First-principles data

formula; space group; case; theory; remark; result; lab value
PbGe3; P63mc; on the lattice of SnGe3; PBEsol; -; "average nearest-neighbor distance 2.497 Å; ⟨d_NN⟩ (Pb site, 4-fold coordination) 2.630 Å"; -
ordered Sn0.5Ge0.5O2; P2/c, #13; (100) biaxial strain, ε_∥ = -3.6%, ε_⊥ = 0; PBEsol; -; static dielectric constant ε_0 13.7; -
PbTiO2Te; P4/mmm; -; PET-MAD-S 1.6 (machine-learned potential); -; V/N 18.5 A^3/atom; -
CaZrO3 (calcium zirconium oxide); P4mm, #99; -; PBE; without LO-TO splitting; highest-frequency Γ mode without LO–TO splitting 585 cm^-1; -
TiGa3N4; Pm-3m, #221; -; SevenNet-0 (machine-learned potential); -; heat of formation -0.42 eV per atom; -
CrCTe; Pmn2_1, #31; biaxial ε_∥ = -2%, (010) plane; MACE-MPA-0 (machine-learned potential); doubtful: it relaxed to a cell whose proportions differ from the given one's by over 8%; "strain-induced change in total energy 4.543 meV atom⁻¹; direction-averaged in-plane stress σ_ip (positive for tension) -2.421 GPa"; -
GaGe2SbS5; -; sheet, on the lattice of ScGe2SbS5; PBEsol; doubtful; VBM depth below vacuum 5.41 eV; -
CuAu-type copper indium diselenide; -; under an applied pressure of 2 GPa; PBE; -; V/N 24.6 A^3/atom; CuInSe2 (I-42d) at ambient pressure: volume 24.26 Å³/atom (diffraction)
GaAl5P3As3; P3m1, #156; biaxial ε_∥ = +1%, (0001) plane; PBE0@PBE; -; calculated minimum direct energy gap 2.890 eV; -
B2 HfCo; Pm-3m; at 4 GPa; MACE-MPA-0 (machine-learned potential); not the ground state; V/N 15.2 A^3/atom; HfCo (Pm-3m) at ambient pressure: volume 15.84 Å³/atom (diffraction)
PbSnSeTe; R3m, #160; under an applied pressure of 1 GPa; PBE; -; minimum optical phonon frequency ω_min at the Γ point (imaginary modes negative) 27.84 cm^-1; -
TiSiO4; P2; +2% biaxial strain in the (010) plane; PBE; doubtful; conduction-band effective mass 6.15 m0; -
MgLu; Pm-3m, #221; same cell size and shape as MgLa; PBEsol; -; "density of electronic states g(E) within roughly 0.2 eV on either side of the Fermi level 1.133 states/eV per atom; avg. Fermi velocity v_F 4.081 10⁵ m/s; Drude ħω_p (rms average over x, y and z) 4.587 eV; product of resistivity and electron mean free path, averaged over directions 12.49 10⁻¹⁶ Ω m²"; -
Fe2IrNi5; I4/mmm, #139; under an applied pressure of 8 GPa; PBE; -; net magnetic moment μ 1.20 μB/atom; -
Ni3Si; Pm-3m; at 5 GPa; PBEsol; -; V/N 10.2 A^3/atom; -
MnCoNi2; Pmmm, #47; -0.5% uniaxial deformation along [100]; MEAM (force field); -; "strain-induced change in total energy 0.185 meV atom⁻¹; tension-positive uniaxial stress -1.053 GPa"; -
AuAlSe2; P3m1, #156; -; PBE; doubtful; V/N 26.6 A^3/atom; -
ordered Hf0.2Zr0.8N; C2/m, #12; -; SevenNet-l3i5 (machine-learned potential); -; "isotropic shear modulus μ (Hill approximation) 122.3 GPa; polycrystalline Young's modulus (Hill) 314.3 GPa"; -
HfZr3O8; P-4m2; +2.4% uniaxial strain along [001]; PBEsol; -; conduction-band effective mass 0.91 m0; -
ordered Si0.5Sn0.5; C2/c, #15; biaxial ε_∥ = -0.5%, (001) plane; MACE-MPA-0 (machine-learned potential); -; minimum optical phonon frequency ω_min at the Γ point (imaginary modes negative) 61.40 cm^-1; -
zinc-blende BP; F-43m; -3% uniaxial strain along [111]; LDA; -; V/N 11.0 A^3/atom; unstrained BP (F-43m): volume 11.77 Å³/atom (diffraction)
Hf2Zr2Si3Ge; Pm; -; SevenNet-l3i5 (machine-learned potential); -; minimum optical phonon frequency ω_min at the Γ point (imaginary modes negative) 86.77 cm^-1; -
Sr2InNiO5; Ima2, #46; -; PBE+U; -; heat of formation -2.22 eV per atom; -
LiAgCl2; P4/mmm, #123; -; PBEsol; -; heat of formation -0.94 eV per atom; -